Calculated properties

At the SevenNet-0 (machine-learned potential) level, AgNaSn2Br6 [R3] shows a c$_{44}$ of 2.53 GPa, a VRH Poisson's ratio of 0.332, a polycrystalline longitudinal sound velocity of 1.509 km s⁻¹, a polycrystalline shear wave velocity of 0.757 km s⁻¹ and an elastic-constant Debye temperature T$_{D}$ of 77.80 K.
According to PET-OMAD-S (machine-learned potential), Li2HgSnTe4 [I-42m] has a lattice thermal conductivity at room temperature, averaged over x, y and z of 0.958 W/m-K, a lattice thermal conductivity κ$_{⊥}$ (normal to c) at room temperature of 1.132 W/m-K, a κ$_{L}$ along the c axis at room temperature of 0.610 W/m-K and an average lattice thermal conductivity of the isotopically pure crystal at room temperature of 0.964 W/m-K.
At the PBEsol level, Li2BeSiTe4 [I-4] (at 6 GPa) shows a theoretical smallest valence-to-conduction band gap at the same k-point of 1.296 eV.
According to WC, TaNO [I4$_{1}$md, no. 109] ((001) in-plane biaxial strain of +1.5%) has a theoretical smallest valence-to-conduction band gap at the same k-point of 1.818 eV. As measured, unstrained TaNO (C2/m) has a smallest direct gap of 2.59 eV (powder, optical).
At the HSE06 level, MnZnS$_{2}$ [P$\bar{4}$m2, no. 115] (using the MnZnSe$_{2}$ cell parameters) shows a largest on-site spin moment of 4.366 Bohr magnetons.
At the LDA level, VRh [Cmmm, no. 65] (uniaxial strain ε = -0.8% along [001]) shows a mean atomic volume of 12.8 A^3/atom. In the lab, unstrained VRh (P4/mmm) shows a volume of 13.58 Å³/atom (diffraction).
At the LDA level, Ru$_{3}$Ni [P$\bar{6}$m2, no. 187] shows a density of electronic states g(E) within roughly 0.2 eV on either side of the Fermi level of 0.924 states/eV per atom and a mean Fermi velocity ⟨v$_{F}$⟩ of 4.196 10⁵ m/s.
According to HSE06, ZrSeTe [C2/m, no. 12] (uniaxial strain ε = -0.8% along [100]) (remark: doubtful) has a theoretical bandgap energy of 0.22 eV.
According to PBEsol+D3, RbLi2CuSe2 [I4mm] has a CBM effective mass of 0.33 m_0.
According to r2SCAN+SOC, MgHf4InN2 [P-6m2] has an E$_{form}$ of -1.04 eV atom⁻¹.
According to PET-OMat-S (machine-learned potential), SrBe$_{2}$P$_{2}$ [I4/mmm, no. 139] has an E$_{form}$ of -0.73 eV atom⁻¹.
According to r2SCAN, CsNa$_{2}$Sb [R$\bar{3}$m, no. 166] has a lattice thermal conductivity at room temperature, averaged over x, y and z of 0.549 W/m-K, a lattice thermal conductivity κ$_{⊥}$ (normal to c) at room temperature of 0.708 W/m-K, a κ$_{L}$ along the c axis at room temperature of 0.233 W/m-K and an average lattice thermal conductivity of the isotopically pure crystal at room temperature of 0.550 W/m-K.
At the PET-OMAD-S (machine-learned potential) level, SrScAg2 [P4/mmm] shows a minimum optical phonon frequency ω$_{min}$ at the Γ point (imaginary modes negative) of 76.51 cm^-1.
According to MACE-MPA-0 (machine-learned potential), Pd2CuSn [I4/mmm] has a minimum optical phonon frequency ω$_{min}$ at the Γ point (imaginary modes negative) of 94.80 cm^-1.
According to PBEsol, CdYSn$_{2}$ [P4/mmm, no. 123] has a density of electronic states g(E) within roughly 0.2 eV on either side of the Fermi level of 0.425 states/eV per atom, a mean Fermi velocity ⟨v$_{F}$⟩ of 7.348 10⁵ m/s, a G$_{H}$ of 25.22 GPa, an E$_{VRH}$ of 67.19 GPa, a c$_{11}$ of 88.92 GPa and a c$_{12}$ of 61.21 GPa.
According to PET-OMat-S (machine-learned potential), ZrNbAl$_{4}$ [F$\bar{4}$3m, no. 216] (under biaxial strain of +1% in the (001) plane, other dimensions fixed) (remark: without LO-TO splitting) has a top zone-centre optical mode of 490 cm^-1.
At the HSE12 level, hcp Ni (+1.5% [1$\bar{1}$00]/[11$\bar{2}$0] shear strain) shows a theoretical bandgap energy of 0.00 eV. In experiments on unstrained Ni (phase not stated), the band gap is 0 eV (a metal, no gap).
According to r2SCAN, Ca4RuN4 [P-1] has an a-axis lattice constant of 6.022 angstrom, a lattice parameter b of 6.035 angstrom, a unit-cell parameter c of 8.571 angstrom, a ρ of 3.859 g cm⁻³, an average distance from each atom to its closest neighbor of 2.132 angstrom and an average nearest-neighbor distance around Ca (CN = 4) of 2.449 angstrom.
According to PBEsol, Ti$_{2}$VPd$_{3}$Ge$_{3}$ [Amm2, no. 38] (remark: not the ground state; doubtful) has an elastic-constant Debye temperature T$_{D}$ of 402.1 K.
At the r2SCAN+D3(BJ) level, Sn$_{3}$TeSe$_{5}$ [R3, no. 146] (remark: without LO-TO splitting) shows a top zone-centre optical mode of 241 cm^-1.
According to PET-MAD-S 1.6 (machine-learned potential), InAlSe$_{3}$ [Cc, no. 9] has an E$_{form}$ of -0.85 eV atom⁻¹.
At the PET-OMAD-S (machine-learned potential) level, BaHfS3 [C2/m] shows a minimum optical phonon frequency ω$_{min}$ at the Γ point (imaginary modes negative) of -34.57 cm^-1.
At the HSE12 level, GaAl2BSb4 [R3m] (remark: doubtful) shows a theoretical smallest valence-to-conduction band gap at the same k-point of 0.276 eV.
At the PBEsol level, Cs$_{3}$At$_{2}$IBr$_{3}$Cl$_{3}$ [Cm, no. 8] (using the Fr$_{3}$At$_{2}$IBr$_{3}$Cl$_{3}$ cell parameters) shows a theoretical smallest valence-to-conduction band gap at the same k-point of 1.866 eV.
According to SevenNet-l3i5 (machine-learned potential), B1 InN (remark: without LO-TO splitting) has a top zone-centre optical mode of 263 cm^-1. When InN (F-43m) is measured, the highest zone-centre phonon is 457 cm⁻¹ (film, Raman scattering).
At the HSE06 level, Sn5C [P-6m2] shows a theoretical bandgap energy of 0.00 eV.
At the r2SCAN level, Ba$_{3}$SrCu$_{2}$O$_{4}$Se$_{2}$ [I4mm, no. 107] shows a density of electronic states g(E) within roughly 0.4 eV on either side of the Fermi level of 0.354 states/eV per atom, a maximum zone-centre vibrational frequency of the computational cell of 450.9 cm^-1 and an energy of mixing ΔE$_{mix}$ (reference states: Ba$_{2}$CuO$_{2}$Se and Sr$_{2}$CuO$_{2}$Se, both in space group P4/mmm) of 5.718 meV per atom.
According to vdW-DF3-opt1, Ti2Pd2NiCuZn2 [P-4m2] has a density of electronic states g(E) within roughly 0.2 eV on either side of the Fermi level of 0.779 states/eV per atom.
According to PBEsol on HSE06 bands with spin–orbit coupling, Ca$_{2}$SeTe [R3m, no. 160] has a directionally averaged electron mobility at room temperature of 36.39 cm² V⁻¹ s⁻¹, an electron mobility perpendicular to the c axis at room temperature of 43.79 cm² V⁻¹ s⁻¹, a c-axis electron mobility μ$_{n}$ (300 K) of 21.58 cm² V⁻¹ s⁻¹, a directionally averaged hole mobility at room temperature of 41.10 cm² V⁻¹ s⁻¹, a basal-plane hole mobility at room temperature of 53.04 cm² V⁻¹ s⁻¹ and a μ$_{h}$,c (300 K) of 17.21 cm² V⁻¹ s⁻¹.
At the HSE06 level, NbMnRuIr [F$\bar{4}$3m, no. 216] ((111) in-plane biaxial strain of +0.5%) shows a mean atomic volume of 15.1 A^3/atom.
At the SevenNet-l3i5 (machine-learned potential) level, SrGa2Ge2O8 [P-3] shows a c$_{44}$ of 24.18 GPa, a maximum zone-centre vibrational frequency of the computational cell of 960.8 cm^-1, a VRH Poisson's ratio of 0.332, a polycrystalline longitudinal sound velocity of 5.403 km s⁻¹, a polycrystalline shear wave velocity of 2.708 km s⁻¹ and an elastic-constant Debye temperature T$_{D}$ of 360.7 K.
According to mBEEF, NiAs-type CoS has an E$_{form}$ of -0.31 eV atom⁻¹. In experiments on CoS (P63/mmc), the formation enthalpy is -82.8 kJ/mol.